{"formula": "AlSe", "case": "2D sheet", "xc": "DFT (r2SCAN)", "electron effective mass m* [m₀]": 0.35}
{"formula": "Cr", "sg": "#229", "xc": "DFT-PBE", "cell volume per atom [A^3/atom]": 11.5, "observed": "volume 11.99 Å³/atom (diffraction)"}